DFT results

With HSE06, we obtain for CaSn4Te5 [I4/mmm, #139] a calculated E_g^dir of 0.55 eV. Calculations on Bi4GeTe7 [P-3m1] with r2SCAN+D4 yield a calculated E_g^dir of 0.86 eV. When it is measured, the band gap is 0.21 eV (electrical resistivity). Calculations on InSbSe [Pnma, #62] with HSE06 yield a calculated E_g^dir of 1.60 eV and a calculated band-gap energy (incl. SOC) of 1.39 eV. Calculations on SrGa2O4 [P21] with HSE06 yield a calculated E_g^dir of 4.81 eV. With HSE06, we obtain for K2MnSe2 [Ibam, #72] a calculated E_g^dir of 3.33 eV and a calculated band-gap energy (incl. SOC) of 3.17 eV. With HSE06, we obtain for BaAl2O(BO3)2 [R32, #155] a calculated E_g^dir of 6.43 eV. As measured, it has an optical gap of 6.19 eV. Calculations on K2SiS3 [P-1] with HSE06 yield a calculated E_g^dir of 4.04 eV and a ρ_calc of 2.00 g/cc. Calculations on CsLaZnTe3 [Cmcm] with HSEsol yield a calculated E_g^dir of 2.23 eV, a calculated band-gap energy (incl. SOC) of 1.96 eV, a ρ_calc of 5.23 g/cc and an E_compound − E_competing phases of 1 meV atom⁻¹. Measurements on it find a band gap of 2.12 eV (orthorhombic, approximate) and a density of 5.248 g/cm³ (orthorhombic, 153 K, calculated from X-ray cell). With HSE06, we obtain for Ba3AlAs3 [Cmce, #64] a calculated E_g^dir of 1.31 eV. Calculations on Li2TiN2 [P-3m1, #164] with HSE06 yield a calculated E_g^dir of 2.59 eV. With r2SCAN, we obtain for Bi2GeO5 [Cmc21, #36] a calculated E_g^dir of 3.13 eV. Experiment gives Bi2GeO5 (orthorhombic, Cmc21) an optical gap of 3.35 eV (powder, nanostructure, from absorption edge near 370 nm, nanosheet microflowers, UV-vis diffuse reflectance). Calculations on dehydrated dioptase (CuSiO3) with r2SCAN yield a calculated E_g^dir of 1.84 eV. Experiment gives it a band gap of 3.52 eV (dehydrated dioptase, powder, 300 K, UV-VIS reflectance). With HSE06, we obtain for BaTiF6 [R-3m, #166] a calculated E_g^dir of 6.84 eV. With B3LYP, we obtain for β-MnO2 [P42/mnm, #136] a calculated E_g^dir of 2.44 eV and a ρ_calc of 5.16 g/cc. Experimentally, it has a band gap of 0.26 eV (powder) and a density of 5 g/cm³ (pyrolusite, specific gravity). With HSE06, we obtain for HgZn4S5 [I-4, #82] a calculated E_g^dir of 2.62 eV. Calculations on SrCa2O3 [P-3m1, #164] with HSE06 yield a calculated E_g^dir of 5.32 eV, a ρ_calc of 4.02 g/cc and an E_compound − E_competing phases of 24 meV atom⁻¹. With HSE06, we obtain for orthorhombic InS [Pnnm] a calculated E_g^dir of 2.42 eV and a calculated band-gap energy (incl. SOC) of 1.81 eV. Experimentally, it has a smallest direct gap of 2.44 eV (single crystal, 300 K, optical measurements) and a band gap of 1.9 eV (single crystal, 300 K, optical measurements). With HSE06, we obtain for Li4OCl2 [I4/mmm, #139] a calculated E_g^dir of 7.09 eV. Calculations on hexagonal antiperovskite Ba3SbN [P63/mmc, #194] with r2SCANh yield a calculated E_g^dir of 1.60 eV, a calculated band-gap energy (incl. SOC) of 1.49 eV, a ρ_calc of 5.46 g/cc and an E_compound − E_competing phases of -122 meV atom⁻¹. Calculations on Ba3SnO4 [Pmn21] with HSE06 yield a calculated E_g^dir of 3.58 eV and a calculated band-gap energy (incl. SOC) of 2.90 eV. Calculations on double perovskite Ba2YSbO6 [Fm-3m, #225] with HSE06 yield a calculated E_g^dir of 5.83 eV, a ρ_calc of 6.48 g/cc and an E_compound − E_competing phases of -95 meV atom⁻¹. With HSE06, we obtain for chalcopyrite CaGeN2 a calculated E_g^dir of 4.00 eV and a calculated band-gap energy (incl. SOC) of 4.00 eV. Calculations on CuIn3Sb2Te2 [P-4m2, #115] with HSE06 yield a calculated E_g^dir of 0.54 eV and a calculated band-gap energy (incl. SOC) of 0.30 eV. Calculations on CdGeO3 ilmenite with HSE06 yield a calculated E_g^dir of 3.59 eV and a calculated band-gap energy (incl. SOC) of 3.43 eV. With r2SCAN, we obtain for RbFe2As2 [I4/mmm] a calculated E_g^dir of 0.42 eV. Calculations on BeGeAs2 [I-42d, #122] with HSE06 yield a calculated E_g^dir of 1.69 eV and a calculated band-gap energy (incl. SOC) of 1.17 eV. With HSE06, we obtain for PbTiO4 [P2/c] a calculated E_g^dir of 3.47 eV, a ρ_calc of 7.55 g/cc and an E_compound − E_competing phases of 29 meV atom⁻¹. With HSE06, we obtain for Mg3MoO6 [R-3, #148] a calculated E_g^dir of 3.96 eV and a calculated band-gap energy (incl. SOC) of 3.83 eV. With HSE06, we obtain for langasite-type Sr3Ga3TaSi2O14 a calculated E_g^dir of 5.90 eV. With HSE06, we obtain for Hg2CdO2(SO4) [P-1, #2] a calculated E_g^dir of 3.27 eV and a calculated band-gap energy (incl. SOC) of 3.09 eV. Calculations on Cd2ZnO3 [Imm2, #44] with HSE06 yield a calculated E_g^dir of 1.27 eV, a calculated band-gap energy (incl. SOC) of 1.27 eV, a ρ_calc of 6.37 g/cc and an E_compound − E_competing phases of 40 meV atom⁻¹. With HSE06+D3, we obtain for Li2PbGeS4 [I-42m, #121] a calculated E_g^dir of 3.11 eV, a calculated band-gap energy (incl. SOC) of 2.19 eV, a ρ_calc of 4.46 g/cc and an E_compound − E_competing phases of -26 meV atom⁻¹. Measurements on Li2PbGeS4 (I-42m) find a band gap of 2.41 eV (tetragonal) and a density of 4.244 g/cm³ (tetragonal, 173 K, calculated from X-ray cell).